Within PET-OMat-S (machine-learned potential), CaMgNH (space group C2) is found to have an E_form of -0.7 eV/atom. Within optB88-vdW, NaYZr2O6 (space group Amm2) (started as Amm2) (remark: doubtful: it includes the strain energy of another functional's geometry) is found to have an E_form of -3.5 eV/atom. Within PET-OMAD-S (machine-learned potential), sulvanite-type Cu3TaS4 (space group P-43m) is found to have an E_form of -0.6 eV/atom. AlB3N3P (space group P3m1) was studied in PBE+D3(BJ), where its E_form equals -0.2 eV/atom. Within LDA, B2 ScAg is found to have an E_form of -0.3 eV/atom. Experimentally, it has a formation enthalpy of -52.5 kJ/mol, or -0.272 eV/atom. Li2ReMoO6 (space group R-3) was studied in GGA-PBE, where its E_form equals -1.9 eV/atom. IrNi3CuAl5 (space group P4mm) was studied in GGA-PBEsol, where its E_form equals -0.6 eV/atom. Within GGA-PBEsol, BaFe2PbO6 (space group P4/mmm) is found to have an E_form of -1.6 eV/atom. Within SevenNet-0 (machine-learned potential), Sr2ZrHfO6 (space group P4mm) is found to have an E_form of -3.3 eV/atom. sodium magnesium trifluoride (space group Pm-3m) was studied in PET-MAD-S 1.6 (machine-learned potential), where its E_form equals -3.5 eV/atom. Experiment gives NaMgF3 (Pnma) a formation enthalpy of -1716 kJ/mol (298 K). Within PET-OMat-S (machine-learned potential), CaFeCoSb2 (space group I-4m2) (remark: not the ground state) is found to have an E_form of -0.2 eV/atom. SnSiS4 (space group C2) was studied in MACE-MPA-0 (machine-learned potential), where its E_form equals -0.4 eV/atom.